We ran rev-vdW-DF2 on Nb2C (diniobium carbide) [P-3m1] and found that its volume is 14.0 Å³ per atom.
When Ti6FeGa2 [P-62m] is calculated with r²SCAN+rVV10, the formation energy is -0.33 eV per atom.
We ran r²SCAN on Co7Al [Fm-3m] (+2.25% biaxial strain in the (001) plane, other dimensions held) and found that its density of states within about 0.2 eV of the Fermi level is 0.655 states/eV per atom, its spin polarisation near the Fermi level is -61.41 % and its largest spin moment on one atom is 1.929 μB.
When La3Ru2Ge3 [C2/m] (biaxial ε∥ = -1%, (010) plane) is calculated with HSE06, the volume is 23.3 Å³ per atom.
We ran MS-PBEl on WGe2 (tungsten digermanide) [I4/mmm] and found that its density of states within about 0.2 eV of the Fermi level is 0.260 states/eV per atom and its mean Fermi velocity is 4.569 10⁵ m/s.
When C8H20Cu2I2N4S4 [P-1] is calculated with r²SCAN+D3(BJ), the longest distance from I to its first shell of neighbours is 2.639 Å.
When Mg2MnIBr5 [Cm] (spin polarisation off) is calculated with rVV10, the volume is 26.9 Å³ per atom.
We ran PBEsol on NbWMn4 [P-3m1] (remark: doubtful: the average over energy may be far from the value at the Fermi level itself, and can even change the other way) and found that its density of states within about 0.4 eV of the Fermi level is 1.369 states/eV per atom.
When Mg2AgGaTe3Se [Cm] is calculated with r²SCAN, the volume is 30.4 Å³ per atom.
When InAl3BSb5 [R3m] is calculated with LDA, the volume is 27.2 Å³ per atom.
We ran HSE06 on Y2Mo2O7 pyrochlore (+2% (001) biaxial strain, out-of-plane dimension fixed) and found that its computed band gap is 0.00 eV.
We ran SevenNet-l3i5 (machine-learned potential) on PbMg7S6Se2 [P3m1] and found that its formation energy is -1.23 eV per atom.
When In5N2P2Sb [I-4m2] is calculated with r²SCAN, the density of states within about 0.2 eV of the Fermi level is 0.191 states/eV per atom.
We ran r²SCAN on ordered NiGe0.5Si0.5 [P4/nmm] (biaxial ε∥ = -1.5%, (001) plane) and found that its volume is 11.9 Å³ per atom.
We ran r²SCAN+D3(BJ) on C5H5FIN [P21/m] (remark: doubtful) and found that its hole mass (harmonic mean over directions) is 2.336 m_e.
We ran HSE06+D3 on ordered GaSe0.625S0.375 [P3m1] (under 2 GPa) and found that its lattice constant a is 3.655 Å, its lattice constant c is 30.87 Å, its density is 4.875 g/cm³, its mean distance to the nearest neighbour is 2.392 Å, its shortest distance from Ga to its first shell of neighbours is 2.342 Å and its longest distance from Ga to its first shell of neighbours is 2.437 Å.
We ran N12 on CsTlRuBr6 [P4/nmm] (remark: doubtful: it includes the strain energy of another functional's geometry) and found that its energy relative to the F-43m order is -7.357 meV/atom.
We ran PET-MAD-S 1.6 (machine-learned potential) on Cd6SnSiNF [F-43m] (remark: without LO-TO splitting) and found that its highest zone-center phonon is 374 cm⁻¹.
We ran rev-vdW-DF2 on Nb3Ti2Se7Te3 [P3m1] and found that its density of states within about 0.4 eV of the Fermi level is 0.541 states/eV per atom.
We ran r²SCAN on Bi2TeO6 [Cmce] (under 9 GPa) and found that its hole mass (harmonic mean over directions) is 3.602 m_e and its median energy of the optical transitions is 7.715 eV.
We ran PBEsol+DMFT on Pt4CoNi [P4/nmm] (applied [110]–[001] shear of +3%) and found that its largest lasting moment of a d shell in the paramagnet is 1.325 μB, its largest instantaneous moment of a d shell is 1.799 μB and its mass enhancement of the quasiparticles is 2.092.
When SrAsP2 [P-1] is calculated with PET-OMAD-S (machine-learned potential) (remark: without LO-TO splitting), the highest zone-center phonon is 434 cm⁻¹.
When SrMg2Ag4 [I4/mmm] (+3% uniaxial deformation along [110], cell otherwise fixed) is calculated with HSE06, the computed band gap is 0.00 eV.
When PbZnSe2 [I-42d] is calculated with evGW0@r²SCAN, the computed smallest direct gap is 1.572 eV.
We ran r²SCAN on chalcopyrite copper aluminum disulfide (biaxial ε∥ = -1%, (001) plane) and found that its computed smallest direct gap is 2.387 eV. Experimentally, unstrained CuAlS2 (I-42d) has a band gap of 3.49 eV (300 K, optical).
When RbCrTeO6 [P312] is calculated with PBEsol (remark: doubtful), the hole mass (harmonic mean over directions) is 2.290 m_e.
We ran SevenNet-l3i5 (machine-learned potential) on KGaSnS4 [I-4] and found that its bulk modulus is 18 GPa.
When HfSn2S5Se [Cm] (under 1.5 GPa) is calculated with r²SCANh, the computed band gap is 1.35 eV.
We ran HSE06 on LaBiCu2O4 [P-3m1] and found that its density is 6.339 g/cm³, its mean distance to the nearest neighbour is 1.966 Å, its lattice constant a is 3.773 Å, its lattice constant c is 11.45 Å and its mean distance from the Bi site to its 6 nearest neighbours is 2.411 Å.
When SrCaFeN2 [C2/m] (uniaxial strain ∥ [100]: -2.25%) is calculated with PBEsol (remark: doubtful), the electron effective mass is 3.94 electron masses.
When Cs2PuO2F4 [C2/m] is calculated with TASK, the magnetic moment is 0.22 μB per atom.
We ran PET-MAD-S 1.6 (machine-learned potential) on ZnHgAs2P2 [C2] (C2 order with 83% unlike pairs) and found that its formation energy is -0.02 eV per atom.